Simulation summary

Sc4Ir3Pt [P4/mmm] was studied in r²SCAN, where its compression modulus equals 172 GPa. YPt6Zn intermetallic [P4/mmm] was studied in r²SCAN, where its reflectance (λ = 450 nm) equals 65 %, its reflectance (λ = 550 nm) equals 57 %, its reflectance (λ = 633 nm) equals 51 % and its reflectance (λ = 650 nm) equals 51 %. Within r²SCAN, Sr3CuSn3 intermetallic [C2/m] is found to have a mean atomic volume of 30 Å³/atom. Tl2AgCo3F12 (thallium silver cobalt fluoride) [R-3m] was studied in r²SCAN+U, where its magnitude of the Co quadrupole coupling constant equals 162 MHz and its frequency of the uppermost Co NQR line equals 34.6 MHz. Within r²SCAN+rVV10, TbTmS2Cl2 [Pmm2] (remark: 4f levels left out) is found to have an E above hull of 20 meV atom⁻¹ and a D_calc of 4.92 g/cm3. Within HSE, Ge4SeS3 [Pm] is found to have a theoretical Eg^dir of 1.13 eV and a bandgap calculated with spin–orbit coupling (SOC) of 1.06 eV. Within r²SCAN, Dy9Sb5O5 [P4/n] is found to have an enthalpy of formation of -2.5 eV/atom. MoNiB2 (molybdenum nickel boride) [P21/m] was studied in r²SCAN, where its plasma frequency equals 4.15 eV, its RMS Fermi velocity equals 4.95 ×10⁵ m/s, its electrical resistivity times electron MFP equals 14.9 ×10⁻¹⁶ Ω m², its lowest Drude plasma frequency equals 3.37 eV, its largest intraband plasma frequency equals 5.22 eV and its resistivity × MFP along the best axis equals 10.7 ×10⁻¹⁶ Ω m². Ba2MgZrS5 (barium magnesium zirconium sulfide) [Cmc21] was studied in r²SCAN with spin–orbit coupling, where its valence-band spin splitting Δv equals 0.00 meV, its spin-splitting coefficient αVB equals 0.06 eV Å and its spin-splitting energy ΔE (CB) equals 0.00 meV. Mg5Pt4Ge [P4/mmm] was studied in r²SCAN, where its principal component of the electric field gradient at the germanium site equals 1.00 ×10²¹ V/m², its EFG asymmetry parameter η at the Ge site equals 0.00, its magnitude of the Ge quadrupole coupling constant equals 4.72 MHz and its frequency of the uppermost Ge NQR line equals 0.786 MHz. TlAuPaTe3 (thallium gold protactinium telluride) [P21/m] was studied in HSE, where its theoretical Eg^dir equals 1.08 eV. Ti2MoGa intermetallic [P4/mmm] was studied in r²SCAN, where its theoretical electronic band gap equals 0.0 eV. Within r²SCAN, B2 NiGa is found to have a Re εr at 633 nm wavelength of 1.9 and an absorptive part ε2 of the complex permittivity for 633 nm light of 9.4. CaFeN3 [Cmcm] was studied in r²SCAN, where its D_calc equals 3.60 g/cm3. MgIrAuZn [Pmmm] was studied in r²SCAN, where its D(EF) equals 0.24 per eV per atom. Within r²SCAN, WMoRh6 [P-6m2] is found to have an average interband ε₂ between 800 and 2500 nm of 46. Within r²SCAN, Hf2Ni3Al intermetallic [P63/mmc] is found to have a D(EF) of 0.78 per eV per atom. LiTh2Ir4Si3 (lithium thorium iridium silicide) [P-4m2] was studied in r²SCAN, where its product of resistivity and electron mean free path along the least favourable axis equals 21.8 ×10⁻¹⁶ Ω m². Au14ZnSn intermetallic [P4/mmm] was studied in r²SCAN (remark: metallic, and in good metals electrons carry most of the heat), where its B/G ratio equals 11.4, its speed of sound (longitudinal) equals 3.03 km/s, its S-wave velocity VS equals 0.85 km/s, its Debye sound velocity vD equals 0.97 km/s, its ΘD equals 111 K and its theoretical minimum κL equals 0.39 W/m-K. Within r²SCAN, Mn2Pt5Zn intermetallic [Pbam] is found to have a mean Mn Bader volume of 9.8 Å³, a mean Pt Bader volume of 17.6 Å³ and a mean Zn Bader volume of 10.4 Å³. Li2CuW2O8 (lithium copper tungsten oxide) [P-1] was studied in HSE, where its max abs(m) in Cu atomic spheres equals 0.77 Bohr magnetons. Experiment gives it an ordered moment of 0.65 μB (for Cu, at 1.5 K, by neutron diffraction, on a polycrystal). Ta2Co3Ge [P63/mmc] was studied in r²SCAN, where its Co–Co nearest-neighbor distance equals 2.36 Å, its first-neighbor distance r(Co–Ge) equals 2.39 Å and its first-neighbor distance r(Ta–Co) equals 2.73 Å. Within r²SCAN, ScMgRu4Ga2 intermetallic [P4/mmm] is found to have an Im ε_inter at ħω = 3 eV of 11 and an Im ε_inter at ħω = 5 eV of 8.4. K2CoPt2S4 (potassium cobalt platinum sulfide) [C2/m] was studied in r²SCAN shifted to the HSE06 gap, where its theoretical energy difference ΔE (absorption onset minus band gap) equals 0.26 eV, its energy at which direct absorption first reaches 10 per micrometre equals 2.31 eV, its direct absorption coefficient at 589 nm equals 0.00 per μm and its photovoltaic efficiency limit of a 0.5 μm film from direct optical transitions equals 16.4 %.